Simulation summary

In the lab, NaFeO2 (R-3m) shows a saturation moment per atom of 1.25 μB (in a saturating field, pulsed-field magnetization to 25 T). In the lab, NaFeO2 (β, Pna21) shows an ordered moment of 4.2 μB (for Fe, 290 K).
Q: What does PBE give for O3-sodium ferrite?
A: The maximum local magnetic moment is 3.64 Bohr magnetons, the spontaneous magnetization is 0.00 T and the energy advantage of parallel spin alignment over the best alternative arrangement is -129 meV per magnetic atom.

Task: estimate the r2SCAN+U result for Mn4PbO5 in #166.
Answer: maximum local magnetic moment 4.27 Bohr magnetons, spontaneous magnetization 0.00 T and energy advantage of parallel spin alignment over the best alternative arrangement -50 meV per magnetic atom